Within BEEF-vdW, Y4TiN5 in I4/m is found to have a volume of 13.7 Å³ per atom.
the Nb-Ru compound Nb7Ru in Im-3m (ε_[001] = +4.5%, uniaxial) was studied in r²SCAN+SOC, where its volume equals 17.6 Å³ per atom.
Within HSE06 hybrid DFT, the hafnium germanide Hf2Ge in I4/mcm ((110) biaxial strain, ε = -1.6%) is found to have a volume of 18.9 Å³ per atom.
Within vdW-DF, 3R-LaCuO2 is found to have a volume of 19.3 Å³ per atom. In experiments on LaCuO2 (R-3m), the volume is 18.10 Å³/atom (diffraction).
K2NiF4-type Sr2SnO4 in I4/mmm (at 3 GPa) was studied in r2SCAN meta-GGA, where its volume equals 14.6 Å³ per atom.
La8Y2Sb2SeS3 in C2/m was studied in HSE06 hybrid DFT, where its volume equals 30.4 Å³ per atom.
the Sc-Ag-Zn-In compound Sc4AgZn2In in R-3m was studied in r2SCAN meta-GGA, where its volume equals 20.0 Å³ per atom.
ordered Ta0.5Nb0.5Au4 in P4/m was studied in DFT (PBEsol), where its volume equals 17.1 Å³ per atom.